* Hf9Cr4Fe (P63/mmc): DFT-r2SCAN shear modulus 53 GPa, Young's modulus E 135 GPa
* La$_2$(CN$_2$)$_3$ (C2/m): r2SCAN, from the elastic constants polycrystalline longitudinal sound velocity 5.67 km s⁻¹, v$_t$ (polycrystal) 2.72 km s⁻¹, elastic Debye temperature 353 K
* Pd$_4$Ge (P$\bar{1}$): DFT-r2SCAN transport spin polarization (negative if minority spins dominate) 0.00 %, ω$_p$,min over all directions 4.76 eV, largest plasma energy ħω_p along any direction 5.25 eV, resistivity × mean free path (ρλ) 11.3 10⁻¹⁶ Ω m², ρ$_{0λ}$ along the optimal transport axis 10.8 10⁻¹⁶ Ω m², resistivity–mean free path product along the least favorable axis 12.0 10⁻¹⁶ Ω m²
* Be2C (Fm-3m): strained cells' levels (r2SCAN, without spin-orbit coupling) conduction-band deformation potential 6.4 eV
* BaGe$_2$ (Pnma): r2SCAN+rVV10 E$_f$ -0.6 eV per atom
* Ga$_7$AlP$_8$ (F$\bar{4}$3m): ensemble Monte Carlo (on r2SCAN's valleys corrected by HSE06) (remark: with couplings borrowed from higher states) drift velocity of electrons in an electric field of 100 kV/cm 0.96 10⁷ cm/s
* zinc-blende GaBi (F-43m): r2SCAN+rVV10 ρ 7.34 g/cm^3, energy relative to competing phases 5 meV atom⁻¹, cohesive energy E$_c$ 2.78 eV per atom, Fermi-level density of states 0.051 per eV per atom
* scheelite-type BaWO$_4$ (I4$_1$/a): DFT-r2SCAN (remark: without LO-TO splitting) highest optical phonon frequency at Γ 938 cm⁻¹ [experiment: highest zone-centre phonon 926 cm⁻¹ (scheelite, single crystal, 300 K, Raman scattering)]
* SrZrTeO$_6$ (P312), temperature: 300, grain: 20, mass of: Sr, mass: 24.3: Boltzmann equation in r2SCAN, with Sr's mass set to 24.3 average lattice thermal conductivity at room temperature for a grain size of 20 nm (BTE, r2SCAN, atomic mass of one element modified) 2.61 W/(m K)
* Ba2CuSn3 (Fmmm), (010) surface: r2SCAN+rVV10 E$_{surf}$ 0.9 J/m²
* CuMn2(PO4)3 (P-1): DFT-r2SCAN E$_f$ -2.1 eV per atom
* Li$_3$Al$_2$ (R$\bar{3}$m): r2SCAN, from the Fermi surface mean intraband plasma frequency 5.37 eV
* CuGa$_3$P$_2$Se$_2$ (P$\bar{4}$m2): DFT-r2SCAN ρ 4.87 g/cm^3, energy relative to competing phases 8 meV atom⁻¹, cohesive energy E$_c$ 3.57 eV per atom
* Zr$_3$GeO$_8$ (I$\bar{4}$2m): DD-r2SCANH with spin-orbit coupling computed bandgap energy 6.5 eV
* Cu$_2$CdSiS$_4$ (I$\bar{4}$2m): DFT-HSE06 computed smallest direct band-gap energy E$_g$,dir 2.33 eV [experiment: Cu2CdSiS4 (Pmn21): band gap 2.52 eV (powder, UV/Vis/NIR diffuse reflectance)]
* Ti$_2$Ge (P$\bar{6}$2m): r2SCAN+rVV10, Reuss's bound at 300 K r2SCAN Reuss-averaged bulk modulus at room temperature 137.5 GPa
* Y3InTe2 (C2/m): DFT-HSE06 computed bandgap energy 0.0 eV
* CdGaAlS$_4$ (I$\bar{4}$): PBEsol, with HSE06's band energies acoustic phonon contribution to electron resistivity (to the nearest 5%) 5 %, electron momentum relaxation time 33 fs, best-axis electron mobility from a full-matrix-element calculation 230 cm²/(V s), thermopower magnitude at an electron density of 10¹⁸ cm⁻³ from the same model 280 μV/K, m*$_{DOS}$ (electrons, HSE06 bands) 0.25 m_0, ab-plane electron mobility μ$_e$ for tetragonal, trigonal or hexagonal symmetry 230 cm²/(V s)
* Ca$_2$ZrO$_4$ (P4$_1$22): DFT-r2SCAN ρ 3.76 g/cm^3, energy relative to competing phases 36 meV atom⁻¹, cohesive energy E$_c$ 6.49 eV per atom
* defect chalcopyrite HgGa2S4 (I-4): DFT-r2SCAN ρ 4.86 g/cm^3, energy relative to competing phases -27 meV atom⁻¹, cohesive energy E$_c$ 3.22 eV per atom [experiment: density 5 g/cm³ (defect chalcopyrite)]
* ReRu3 (P63/mmc): DFT-r2SCAN bulk modulus 356 GPa
* Ba4Sn2Bi5 (P2/m): r2SCAN+rVV10 bulk modulus 36 GPa
* Zr$_6$N$_5$ (C2/m), (10$\bar{1}$) surface: DFT-r2SCAN vacuum work function 2.7 eV
* NiVTe2 (P-3m1), wavelength: 1550, thickness: 10: r2SCAN+rVV10 smallest principal plasma frequency ħω_p 1.03 eV, intermediate principal plasma energy normalized to the largest 0.78, optical reflectivity at a wavelength of 1550 nm 51 %, plasmonic figure of merit −ε′/ε″ at 1550 nm 0.00, lightness in CIE L*a*b* colour space 66, a* value 4